DFT results

With SevenNet-0 (machine-learned potential), we obtain for a neutral vacancy on the Se sublattice (next to 3 Ba, 1 Pb and 2 Sr) in Ba2SrPbSe4 (P2/m, no. 10) (32-atom cell, from the pure elements) a defect formation energy of 2.3 eV.
Calculations on the (110) surface of ZrPdIn2 (P4/mmm) (9.1 Å film) with rev-vdW-DF2 (remark: doubtful: it includes the strain energy of another functional's geometry) yield an E_surf of 1.3 J m⁻².
Calculations on Ir8Rh4Co4Al15Ga (R3m) with GGA-PBEsol yield a N(E) within ~0.4 eV of EF of 0.380 states/eV per atom.
With rMS-RPBEl, we obtain for a N atom occupying a C lattice site (site 2 of 2) in Si8C7Ge (F-43m, no. 216) (1 in 28) a computed HOMO-LUMO gap of 0.000 eV.
Calculations on La2O3 (R-3c, no. 167) with GGA-PBEsol yield a V/N of 17 Å³/atom. Measurements on La2O3 (Ia-3) find a volume of 18.62 Å³/atom (diffraction).
With HSE06 hybrid DFT, we obtain for the (11-20) surface of LaYPS (R3m) (10.1 Å film) a workfunction of 2.5 eV.
With r2SCAN+rVV10, we obtain for the (001) face of Mn4GeS8 (F-43m, no. 216) (13.9 Å film) (remark: doubtful: it includes the strain energy of another functional's geometry) an E_surf of 0.3 J m⁻².
Calculations on the (010) face of CoNi3Al3 (Imm2, no. 44) (8.8 Å film) with EAM (force field) yield an E_surf of 1.5 J m⁻².
Calculations on a neutral In-on-I antisite (site 1 of 3) in TlIn4I5 (R-3m) (30-atom cell, from the pure elements) with MS0 (remark: doubtful: it includes the strain energy of another functional's geometry) yield a defect formation energy of 2.8 eV.
With r2SCAN+D3(BJ), we obtain for a neutral interstitial Cu atom in P (Amm2, no. 38) (24-atom cell) a maximum host-atom displacement of 0.237 Å.
Calculations on Ir substituting for Nb in fergusonite LaNbO4 (C2/c) (1 in 4) with r2SCAN meta-GGA yield a ΔE_sub of 9.1 eV.
With HSE06 hybrid DFT, we obtain for a neutral vacancy on the Au sublattice (site 6 of 7) in Au13Cu3 (Amm2, no. 38) (32-atom cell, Cu-rich) (remark: doubtful: it includes the strain energy of another functional's geometry) a defect formation energy of 0.6 eV.
Calculations on a Cl atom occupying a Se lattice site (site 1 of 2) in Pd3CuSe6 (R3, no. 146) (1 in 24) with r2SCAN+rVV10 (remark: doubtful: it includes the strain energy of another functional's geometry) yield a ΔE_sub of -0.4 eV.
With GGA-PBEsol, we obtain for a N atom occupying a Se lattice site (3-fold site) in LaRh6Se8 (R-3, no. 148) (1 in 16) a N(E) within ~0.4 eV of EF of 0.479 states/eV per atom.
Calculations on Ga2CrAlO6 (R3) with OFR2 yield a largest atomic spin magnetic moment of 2.803 μ_B.
With r2SCAN meta-GGA, we obtain for the (100) face of Ag3SiTe4 (I-42m, no. 121) (6.2 Å film) a computed energy band gap of 0.0 eV.
Calculations on BiIn2SbTe6 (Pm, no. 6) with r2SCAN+D3(BJ) yield an avg. interlayer spacing of 10.21 Å.
Calculations on ordered Cs1.5KLi0.5Bi (R-3m, no. 166) with TPSS yield an electron effective mass m* of 0.13 m_e.
Calculations on a neutral vacancy on the Pd sublattice in Ba2YPdO6 (Fm-3m, no. 225) (40-atom cell, from the pure elements) with vdW-DF-cx (remark: doubtful: it includes the strain energy of another functional's geometry) yield a defect formation energy of 8.5 eV.
Calculations on the (010) face of α-Rb2Te (11.0 Å film) with PET-OMat-S (machine-learned potential) yield an E_surf of 0.2 J m⁻².
Calculations on the (110) surface of CrMn2Co (P4/mmm) (8.1 Å film) with DFT-LDA (remark: doubtful) yield a N(E) within ~0.2 eV of EF of 1.098 states/eV per atom, a spin polarization around the Fermi energy of 1.58 % and a largest atomic spin magnetic moment of 2.528 μ_B.
With PET-OMat-S (machine-learned potential), we obtain for FeRuCo4Ga8 (P4/mmm) a bulk elastic modulus of 150 GPa.
Calculations on a (100) film of PdAuAg (about 9 Å thick (on the ordered crystal's own axes), with Mg for the outermost Ag) with HSE06 hybrid DFT yield a N(E) within ~0.2 eV of EF of 0.296 states/eV per atom.
With HSE06 hybrid DFT, we obtain for the (110) surface of LaInOSe2 (Aem2) (7.9 Å film) an E_surf of 0.5 J m⁻².